Simulation summary

GaAlN2, (11-20) film, about 8 Å thick, with Sc for the outermost Ga
functional: RPBE
calculated band gap: 2.31 eV

AgSe3 [Im-3m]
functional: PBEsol
calculated band gap: 0.00 eV

Pt2GeSi(010) slab [Pmn2_1, no. 31], film thickness 11.6 Å
functional: PBE
calculated band gap: 0.00 eV

SnSb2Te4 [R-3m, no. 166], free-standing 2D crystal, thickness 1 layer
functional: r2SCAN+rVV10
calculated band gap: 0.78 eV

Cs2SnBr2I4 [I4/mmm, no. 139]
functional: PBEsol+SOC
calculated band gap: 0.17 eV
measured: Cs2SnBr2I4 (alloy, Fm-3m): optical gap 1.4 eV (film, UV-vis-NIR absorption edge)

ZB InAs(110) slab, film thickness 8.8 Å
functional: PBE
calculated band gap: 0.78 eV
measured: bulk InAs (zinc blende, F-43m): band gap 0.42 eV

Zn2STe(11-20) slab [R3m, no. 160], film thickness 6.2 Å
functional: HSE06@PBE
calculated band gap: 2.72 eV
measured: bulk ZnS0.5Te0.5 (alloy): band gap 2.36 eV

LuAl2GaO6 [Cm, no. 8]
functional: HSE06@PBE
calculated band gap: 5.04 eV

Ga4B2Sb5P [P1, no. 1]
functional: r2SCAN
calculated band gap: 0.26 eV

InAlPAs(11-20) slab [P3m1, no. 156], film thickness 8.2 Å
functional: PBE
calculated band gap: 1.55 eV

In2GaAs3(010) slab [Imm2, no. 44], film thickness 12.6 Å
functional: HSE06
calculated band gap: 1.23 eV

AlInO3(11-20) slab [R3c, no. 161], film thickness 10.3 Å
functional: LDA
calculated band gap: 1.75 eV